Rb2MnP2O7 in Cm by r2SCAN+U → cell volume per atom 18 Å³/atom
RbLuMnSe3 in Cmcm by r2SCAN+rVV10 → cell volume per atom 28 Å³/atom
TiVO3 in R-3 by r2SCAN+rVV10 → cell volume per atom 10 Å³/atom
KAgCrF₆ in P2/m by r2SCAN+U → cell volume per atom 16 Å³/atom
Ni₂ZrSnS₆ in R3 by r2SCAN → cell volume per atom 19 Å³/atom
NiMnS2 in Pmc21 by r2SCAN+rVV10 → cell volume per atom 19 Å³/atom
NiMnI₄ in Imma by r2SCAN+U → cell volume per atom 33 Å³/atom
Ba₂ReO₄ in I4/mmm by r2SCAN → cell volume per atom 16 Å³/atom
Ta₅C₃Sb in P3̄m1, no spin by r2SCAN+rVV10 → cell volume per atom 15 Å³/atom
Sr₂BiFeO₆ in C2/m by r2SCAN+U → cell volume per atom 13 Å³/atom
NaIO₄ in P3₁21 by PBE → cell volume per atom 24 Å³/atom [expt.: NaIO4 (I41/a): volume 14.18 Å³/atom (diffraction)]
PdClF in I4₁ by r2SCAN+rVV10 → cell volume per atom 18 Å³/atom
Na₂₃Tb₃Mn₁₀O₃₆ in C2 by r2SCAN+U → cell volume per atom 11 Å³/atom
YNi2Ga in P63/mmc by r2SCAN → cell volume per atom 16 Å³/atom
NaBa₄Bi₃O₁₂ in Im3̄m by r2SCAN → cell volume per atom 16 Å³/atom
UNiAs in P6₃/mmc by r2SCAN → cell volume per atom 19 Å³/atom
BaS₂O₇ in P2₁/m by PBE → cell volume per atom 19 Å³/atom
TaNCl in Pmmn by r2SCAN+rVV10 → cell volume per atom 17 Å³/atom
CrNbVO₆ in Pna2₁ by r2SCAN+U → cell volume per atom 10 Å³/atom
TlInCl₂ in Fm3̄m by r2SCAN+rVV10 → cell volume per atom 27 Å³/atom
SbF₃ in Ama2 by r2SCAN+D3 → cell volume per atom 16 Å³/atom [expt.: volume 16.76 Å³/atom (diffraction)]
RbNiO₃ in P6₃/mmc by r2SCAN+U → cell volume per atom 15 Å³/atom
AgCO₂ in P2₁/c by r2SCAN+rVV10 → cell volume per atom 12 Å³/atom [expt.: volume 12.44 Å³/atom (300 K, diffraction)]
Ag₃PS₄ in Pmn2₁ by r2SCAN+rVV10 → cell volume per atom 21 Å³/atom [expt.: volume 21.32 Å³/atom (diffraction)]